Computed values

Q: What does DFT (PBEsol) give for B3 AlAs?
A: The length of lattice vector a is 5.674 Å, the mass per unit volume is 3.705 g/cm^3 and the average nearest-neighbor distance ⟨d$_{NN}$⟩ is 2.457 Å.
In experiments on it, a = 5.66 Å (zincblende, 291 K) and the density is 3.7 g/cm³ (zincblende, 298 K).

Task: estimate the vdW-DF-cx result for PtGe$_2$ in Pnnm.
Answer: calculated band gap 0.0 eV
Experimentally, it has a band gap of 0 eV (metallic, no gap).

Task: estimate the DFT (PBEsol) result for Hf$_2$RuTiO$_8$ in C222.
Answer: magnetic moment 0.2 μ_B/atom

Q: What does SCAN give for cubic SrZrO$_3$?
A: The calculated band gap is 3.8 eV.

Task: estimate the PBE+U result for Na$_4$Cu$_3$NiF$_{12}$ in Im$\bar{3}$m.
Answer: length of lattice vector a 8.002 Å

Task: estimate the MACE-MPA-0 (machine-learned potential) result for SrAl$_2$NbO$_6$ in R32.
Answer: lowest zone-center optical phonon frequency (negative if imaginary) -281.4 cm^-1

Task: estimate the DFT (PBE) result for IrNi$_2$Si$_6$ in P$\bar{3}$m1.
Answer: mass per unit volume 6.216 g/cm^3, average nearest-neighbor distance ⟨d$_{NN}$⟩ 2.369 Å, length of lattice vector a 3.924 Å, cell length c 9.578 Å and avg. NN distance at the Ir site (8 neighbors) 2.445 Å

Q: What does PET-MAD-S 1.6 (machine-learned potential) give for LiMgC$_{12}$ in P6/mmm?
A: The mean atomic volume is 9 A^3/atom.

Q: What does r2SCAN meta-GGA give for cubic SrTiO3 in Pm-3m (+2% uniaxial strain along [001], other dimensions held)?
A: The calculated band gap is 2.2 eV.
Experimentally, unstrained SrTiO3 (Pm-3m) has a band gap of 3.1 eV (powder, diffuse reflectance).

Task: estimate the HSE06@PBE result for CaCO3 in Pnma (+1.6% biaxial strain in the (001) plane).
Answer: calculated direct band gap 7.067 eV

Task: estimate the PBEsol+D3(BJ) result for InGaAlSb3 in Cm (remark: doubtful: it includes the strain energy of another functional's geometry).
Answer: ΔH$_f$ 0.0 eV/atom

Task: estimate the DFT-LDA result for ordered Sn$_{0.25}$Si$_{0.75}$ in P2$_1$/m (on the lattice of GeSi3) (remark: doubtful).
Answer: density of electronic states g(E) within roughly 0.4 eV on either side of the Fermi level 0.130 states/eV per atom

Task: estimate the PBE+D3(BJ) result for HfTe$_2$ in P$\bar{3}$m1 (+3.6% biaxial strain in the (0001) plane).
Answer: mean atomic volume 30 A^3/atom

Task: estimate the r2SCAN meta-GGA result for calcite-type InBO$_3$ (-3% biaxial strain in the (10-10) plane).
Answer: cell length c 15.05 Å, mass per unit volume 5.670 g/cm^3, average nearest-neighbor distance ⟨d$_{NN}$⟩ 1.523 Å, minimum distance from O to its nearest neighbors 1.369 Å, maximum first-shell O–neighbour separation r$_{max}$ 1.376 Å and ε$_⊥$ (normal to the (10$\bar{1}$0) plane) 2.609 %
In experiments on unstrained InBO3 (calcite type (NaNO3 structure), hexagonal cell, R-3c), c = 15.45 Å.

Task: estimate the DFT-LDA result for low cristobalite (SiO$_2$).
Answer: calculated direct band gap 5.524 eV
When SiO2 (P42/mnm) is measured, the optical gap is 8.75 eV (single crystal, 290 K, optical absorption threshold).

Q: What does DFT (PBEsol) give for a sheet of In8Te2Se5S (+3% uniaxial strain in its plane, at right angles to a shortest lattice vector)?
A: The electron affinity is 4.4 eV.

Q: What does DFT-LDA give for a nanosheet of MoTe$_2$?
A: The lowest zone-center optical phonon frequency (negative if imaginary) is 119.5 cm^-1.

Q: What does PBEsol+SOC give for antifluorite Na$_2$Se (+1% biaxial strain in the (110) plane)?
A: The hole effective mass (harmonic mean over directions) is 0.742 m_e.

Q: What does revTPSS give for Hf$_3$Ti$_2$Ge$_3$ in P6$_3$/mcm (remark: doubtful: it includes the strain energy of another functional's geometry)?
A: The ΔH$_f$ is -0.9 eV/atom.

Q: What does PBE+D3(BJ) give for BiIn3PAs3 in Amm2?
A: The density of electronic states g(E) within roughly 0.2 eV on either side of the Fermi level is 0.225 states/eV per atom.

Q: What does SevenNet-l3i5 (machine-learned potential) give for NaSr$_2$NbS$_6$ in Fm$\bar{3}$m?
A: The lowest zone-center optical phonon frequency (negative if imaginary) is -115.0 cm^-1.

Q: What does SevenNet-l3i5 (machine-learned potential) give for L10 PtFe in P4/mmm (remark: not the ground state)?
A: The mean atomic volume is 14 A^3/atom.
Measurements on PtFe (P4/mmm) find a volume of 13.80 Å³/atom (diffraction).

Task: estimate the PET-OMAD-S (machine-learned potential) result for TaNbW2 in F-43m.
Answer: compression modulus 226 GPa

Q: What does DFT (PBEsol) give for Na$_9$Sn$_4$ in Cmcm (+1% biaxial strain in the (001) plane)?
A: The mean atomic volume is 28 A^3/atom.
As measured, unstrained Na9Sn4 (Cmcm) has a volume of 28.99 Å³/atom (diffraction).

Task: estimate the DFT (PBE) result for BaCu2SnSe4 in Ama2 (-2.4% biaxial strain in the (100) plane, other dimensions held) (remark: doubtful).
Answer: mean in-plane normal stress in the tension-positive convention -1.937 GPa

Q: What does EDIP (force field) give for 4H-SiC in P6$_3$mc?
A: The transverse elastic wave velocity in the polycrystal is 6.888 km/s and the Θ$_D$ (elastic) is 1041 K.
In experiments on it, the Debye temperature is 1300 K (4H, 300 K). In experiments on SiC (phase not stated), the transverse speed of sound is 7.6 km/s (macroscopically isotropic).

Task: estimate the DFT (PBEsol) result for ordered AuGaSe$_{1.5}$Te$_{0.25}$S$_{0.25}$ in Amm2.
Answer: hole effective mass (harmonic mean over directions) 0.640 m_e

Q: What does DFT (PBEsol) give for MnFeAlAs in P2$_1$ (+2% uniaxial strain along [100], other dimensions held)?
A: The magnetic moment is 0.8 μ_B/atom.

Q: What does DFT (PBEsol) give for rock-salt CrN in Fm$\bar{3}$m (remark: not the ground state)?
A: The density of electronic states g(E) within roughly 0.2 eV on either side of the Fermi level is 1.259 states/eV per atom, the average v$_F$ is 2.161 10⁵ m/s, the spin polarisation near the Fermi level is 69.02 % and the highest spin moment of any atom is 2.216 Bohr magnetons.
Experiment gives it an ordered moment of 2.4 μB (for Cr, in the orthorhombic phase below the Néel point, by neutron diffraction).

Q: What does PBE+U give for LuZn4FeO7 in P63/mmc?
A: The calculated lowest unoccupied minus highest occupied band energy on the Brillouin-zone sampling grid (can exceed the band gap, 0 if smaller than 0.1 eV) is 0.91 eV.

Q: What does DFT (PBEsol) give for zinc-blende GaSb in F$\bar{4}$3m?
A: The isotropic shear modulus μ (Hill approximation) is 30.50 GPa, the Young's modulus E in the Hill approximation is 76.24 GPa, the C$_{11}$ is 79.96 GPa, the C$_{12}$ is 36.23 GPa, the C$_{44}$ is 38.12 GPa and the Poisson's ratio (Voigt–Reuss–Hill average) is 0.250.
In the lab, it shows a shear modulus of 35.4 GPa (zincblende, isotropic polycrystal average), a Young's modulus of 76 GPa (cubic, 298 K), a C11 of 88.39 GPa (single crystal, 298 K), a C12 of 40.3 GPa (cubic), a C44 of 43.3 GPa (zincblende, single crystal) and a Poisson's ratio of 0.3 (sphalerite).

Task: estimate the DFT (PBE) result for Mn2FeNi9 in P4/mmm.
Answer: mean atomic volume 11 A^3/atom